First-principles data

- triclinic Cu2ZnGeTe2Se2 [P1]: PBEsol cell volume per atom 23.9 A^3/atom
- rhombohedral BeZn4S5 [R3m]: PET-OMAD-S (machine-learned potential) cell volume per atom 18.2 A^3/atom
- rhombohedral InAl4SbAs4 [R3m], +0.5% (11-20) biaxial strain: HSEsol+SOC cell volume per atom 24.9 A^3/atom
- ZnAs2 [Pna21]: HSE06 cell volume per atom 23.7 A^3/atom [experiment: ZnAs2 (P21/c): volume 23.29 Å³/atom (diffraction)]
- monoclinic SrSnAs [P2_1/m]: vdW-DF2 cell volume per atom 32.8 A^3/atom
- tetragonal Zn2ScSn [P4/mmm]: r2SCAN cell volume per atom 18.3 A^3/atom
- tetragonal TaNbWRu [P4mm]: WC cell volume per atom 16.1 A^3/atom
- AgAl2Te3I [Cm]: r2SCAN cell volume per atom 33.8 A^3/atom
- tetragonal LuOsSi3 [I4mm]: PBEsol cell volume per atom 16.6 A^3/atom
- tetragonal La3ZnN3 [P4/mmm]: BEEF-vdW cell volume per atom 18.5 A^3/atom
- Tl2Ga2AlN5 [R3m]: HSEsol cell volume per atom 13.0 A^3/atom
- rhombohedral cesium hexafluoroaurate [R-3m]: HSE06 cell volume per atom 19.8 A^3/atom
- Ta3Nb3Pt2 [Pmm2]: SOGGA cell volume per atom 16.8 A^3/atom
- orthorhombic SrAuZn2Sn [Imm2]: r2SCAN cell volume per atom 22.4 A^3/atom
- tetragonal Zr2Ag3 [P4/nmm]: PBEsol cell volume per atom 18.7 A^3/atom
- orthorhombic Hf3NiN [Cmcm]: HSE06 cell volume per atom 15.6 A^3/atom